Within LDA, MoN (P63/mmc) is found to have a lattice constant a of 2.817 Å and a lattice constant c of 11.23 Å.
Within PW91, 2H-Si is found to have a calculated band gap of 0.42 eV. In experiments on it, the band gap is 1.2 eV (4-layer polytype, optical transmission).
The (11-20) face of Li2CdSnGe2 (R3m) (slab thickness = 6.7 Å) was studied in PET-OMAD-S (machine-learned potential), where its surface energy equals 0.57 J/m².
layered hexagonal AlN was studied in HSE06, where its calculated widest gap near the Fermi level equals 4.518 eV and its calculated gap between filled and empty levels equals 4.518 eV. When AlN (2H, P63mc) is measured, the band gap is 6.2 eV (direct).
A neutral native N interstitial (N_i) in HfZr2N3 (P-3m1) (24-atom cell, μi = μi(pure element)) was studied in PET-OMAD-S (machine-learned potential), where its formation energy equals 3.30 eV.
The (010) face of Au2O3 (Fdd2) (slab thickness = 12.8 Å) was studied in LDA, where its electron affinity equals 6.69 eV.
Li2AgAlN2 (Pmn21) was studied in HSE06@PBE, where its calculated band gap equals 1.41 eV.
The (110) face of GaSb (slab thickness = 11.0 Å) was studied in LDA, where its ionization energy equals 4.71 eV. As measured, it has an ionisation energy of 4.76 eV (single crystal, (110) face, photoelectric threshold).
Within PBEsol, the (001) face of NiSi (Pmmn) (slab thickness = 4.7 Å) is found to have a work function of 4.44 eV. When NiSi (Pnma) is measured, the work function is 4.82 eV.
A Cr substitutional on vanadium (Cr_V) in MoVS4 (P-6m2) (substitution level 1/4) was studied in LDA, where its density of states within about 0.4 eV of the Fermi level equals 0.338 states/eV per atom, its spin polarisation near the Fermi level equals -8.14 %, its net spin moment of the cell equals 0.451 μB and its largest spin moment on one atom equals 0.394 μB.
Zr2CN (R-3m) was studied in r2SCAN, where its density of states within about 0.2 eV of the Fermi level equals 0.242 states/eV per atom and its mean Fermi velocity equals 8.474 10⁵ m/s.
Within PBE, Cd5ZnP2BiAs (Amm2) is found to have a density of states within about 0.4 eV of the Fermi level of 0.114 states/eV per atom.